Simulation summary

[HSE06 hybrid DFT] hexagonal OSn in P63mc, no. 186: calculated E_g = 1.2 eV; vs measured: OSn (P4/nmm): band gap = 0.7 eV
[vdW-DF-cx] tetragonal Si7Sn3 in I-4m2, no. 119, +3% [110] uniaxial strain, lateral dimensions fixed: calculated E_g = 0.0 eV